First-principles data

Q: What does SevenNet-0 (machine-learned potential) give for silicon(IV) oxide [I4_1/amd]?
A: The volume is 8.7 Å³/atom.
When SiO2 (P3221) is measured, the volume is 12.56 Å³/atom (diffraction).

Task: estimate the rev-vdW-DF2 result for Ge4SSe2Te [Pm] (+3% [010] uniaxial strain).
Answer: volume 24.3 Å³/atom

Task: estimate the optB88-vdW result for In4Se3S [P3m1] (P3m1 ordered phase, 0% dissimilar pairs).
Answer: volume 30.0 Å³/atom

Q: What does PBEsol give for zircon-type ScPO4 [I41/amd]?
A: The volume is 10.5 Å³/atom.
As measured, it has a volume of 10.50 Å³/atom (diffraction).

Q: What does MACE-MPA-0 (machine-learned potential) give for Fe4RhCo3 [P4/mmm] (P = 3 GPa)?
A: The volume is 12.0 Å³/atom.

Task: estimate the SevenNet-l3i5+D3(BJ) (machine-learned potential) result for BaSrZrHfO6 [Pmmm] (at 7.5 GPa).
Answer: volume 14.0 Å³/atom

Task: estimate the LDA result for Y4P2Se3 [P-6m2].
Answer: volume 25.2 Å³/atom

Task: estimate the MACE-MPA-0 (machine-learned potential) result for Sn4O7Te [Pmm2].
Answer: volume 15.7 Å³/atom